DFT results

Q: What does r²SCAN give for Fe₇Ge₄ [P6̄m2]?
A: The magnetization M is 1.49 μ_B/atom.

Task: estimate the r²SCAN result for zincblende CdSe [F4̄3m] (at 6 GPa).
Answer: volume per atom 26.4 Å3/atom
In the lab, CdSe (P63mc) at ambient pressure shows a volume of 28.05 Å³/atom (diffraction).

Q: What does rev-vdW-DF2 give for Sn₃Si₂C₃ [P3m1]?
A: The volume per atom is 16.7 Å3/atom.

Q: What does revPBE give for 4H-SiC [P6₃mc] (+1.5% biaxial strain in the (0001) plane)?
A: The E_strained − E_unstrained is 7.570 meV atom⁻¹ and the average in-plane stress (tensile positive) is 7.975 GPa.

Task: estimate the PET-OMat-S (machine-learned potential) result for ordered Sc₀.₅In₀.₅N [P3m1].
Answer: B0 128 GPa

Q: What does PW91 give for PdGeO₂ [R3̄m]?
A: The electronic DOS in a window of about ±0.2 eV centered on the Fermi energy is 0.619 states/eV per atom and the Fermi velocity averaged over the Fermi surface is 2.488 10⁵ m/s.

Task: estimate the HSE06@PBE result for CaAl2Si2-type Cd₂BaAs₂.
Answer: calculated VBM–CBM gap 0.93 eV
When it is measured, the band gap is 0.73 eV (powder, photoluminescence).

Q: What does r2SCAN+rVV10 give for AuCdPb8 [C222]?
A: The calculated VBM–CBM gap is 0.00 eV.

Q: What does r²SCAN give for AlInYN₃ [P3m1]?
A: The orientationally averaged effective hole mass (harmonic average) is 0.732 m₀, the VRH shear modulus G is 93.64 GPa, the VRH Young's modulus is 242.2 GPa, the c11 is 336.1 GPa and the c12 is 150.0 GPa.

Q: What does MACE-MPA-0 (machine-learned potential) give for Cu₂Mn₆CO [P4/mmm]?
A: The volume per atom is 13.6 Å3/atom.

Task: estimate the GGA-PBEsol result for HfSiS [P4/nmm] (+1% biaxial strain in the (001) plane).
Answer: volume per atom 16.4 Å3/atom
Experiment gives unstrained HfSiS (P4/nmm) a volume of 16.52 Å³/atom (diffraction).

Task: estimate the GGA-PBEsol result for ordered Ba₀.₅Sr₀.₅TiO₃ [Fm3̄m] (-4.5% uniaxial strain along [111]).
Answer: calculated minimum direct energy gap 1.617 eV
In the lab, Ba0.5Sr0.5TiO3 (alloy, Pm-3m) shows a smallest direct gap of 3.96 eV (film, optical transmittance).

Task: estimate the LDA result for TiSiC2 [P3m1] (+1.6% biaxial strain in the (11-20) plane) (remark: doubtful: the k-points may have missed a band edge, or a crossing of bands).
Answer: calculated minimum direct energy gap 1.056 eV

Task: estimate the GGA-PBEsol result for CoIrSi₂ [P2₁] (+1% biaxial strain in the (001) plane).
Answer: maximum first-shell Co–neighbour separation r_max 2.897 Å and (001) out-of-plane strain -1.170 %

Task: estimate the r2SCANh result for ordered Ge₀.₉Si₀.₁ [I4̄m2] (+0.75% shear strain between [100] and [001]) (remark: doubtful: the step to a band edge, which was taken from another method's bands, may not hold here).
Answer: calculated minimum direct energy gap 0.992 eV

Task: estimate the revPBE result for MnTe2 [Pa-3] (+3% biaxial strain in the (110) plane).
Answer: magnetization M 1.12 μ_B/atom

Q: What does LDA give for Sn₂GePb [Pm]?
A: The electronic DOS in a window of about ±0.4 eV centered on the Fermi energy is 0.135 states/eV per atom.

Task: estimate the r²SCAN result for TiNbN2 [Pmm2].
Answer: a-axis length 2.784 Å, length of lattice vector b 2.922 Å, unit cell dimension c 5.074 Å, crystallographic density Dx 6.789 g/cm3, average nearest-neighbour interatomic distance 2.178 Å and minimum Nb–neighbor distance d_min 2.189 Å

Task: estimate the GGA-PBE result for wurtzite SiGe [P63mc].
Answer: lowest zone-centre optic mode frequency (negative when imaginary) 74.41 1/cm

Task: estimate the r²SCAN result for Nb₂CaO₆ [P4₂/mnm] (-3.6% biaxial strain in the (001) plane).
Answer: (001) out-of-plane strain 2.518 %

Q: What does PW91 give for galena (PbS) [Fm-3m]?
A: The volume per atom is 26.9 Å3/atom.
In experiments on it, the volume is 25.98 Å³/atom (200 K, diffraction).

Task: estimate the GGA-PBEsol result for zinc-blende GaP [F-43m].
Answer: volume per atom 20.1 Å3/atom
Experiment gives it a volume of 20.24 Å³/atom (diffraction).

Q: What does r²SCAN give for a two-dimensional crystal of ordered GaTe₀.₅Se₀.₅ (+1% biaxial strain in its plane)?
A: The calculated VBM–CBM gap is 1.75 eV.

Q: What does r2SCANh give for MgHfO3 [P4mm]?
A: The calculated minimum direct energy gap is 3.725 eV.